Simulation summary

crystal, space group, case, theory, result, lab value
rhombohedral ordered In0.5Ga0.5As, #160, keeping the InGaP2 lattice, LDA, computed smallest direct gap 0.232 eV, "unstrained In0.5Ga0.5As (alloy, F-43m): band gap 0.81 eV"
tetragonal MgIn2Te4, #111, -, PET-MAD-S 1.6 (machine-learned potential), elastic constant C44 18.85 GPa; Poisson's ratio (Hill average) 0.274; longitudinal speed of sound in a polycrystal 3.042 km/s; transverse speed of sound in a polycrystal 1.697 km/s; elastic Debye temperature 170.4 K, -
trigonal SrPbWO6, #149, -, r2SCAN+rVV10, formation energy -2.15 eV/atom, -
tetragonal RbCsMgBrCl3, #107, (001) plane strained biaxially by +1%, PET-OMAD-S (machine-learned potential), lowest optical phonon at the zone centre (negative if imaginary) 45.78 cm⁻¹, -
rhombohedral CsSbTe2, #160, -, r2SCAN, electron effective mass 0.16 m_e, -
WNi2, Immm, +2% biaxial strain in the (001) plane, r2SCAN+rVV10, "density of states within about 0.2 eV of the Fermi level 0.575 states/eV per atom; mean Fermi velocity 4.428 10⁵ m/s; energy relative to the unstrained cell 15.56 meV/atom; mean in-plane stress, positive in tension 10.12 GPa", -
tetragonal ordered In0.4Ga0.2Al0.4As, #119, keeping the In2GaAl2P5 lattice, HSE06, computed band gap 1.86 eV, -
VP4, C2/c, -2.4% biaxial strain in the (100) plane, r2SCAN, lattice constant a 5.285 Å; lattice constant b 10.70 Å; lattice constant c 5.706 Å; density 3.827 g/cm³; mean distance to the nearest neighbour 2.228 Å; shortest distance from P to its first shell of neighbours 2.200 Å, "VP4 (C2/c): a = 5.259, b = 10.997, c = 5.879 Å (structure refinement, on the paper's own axes)"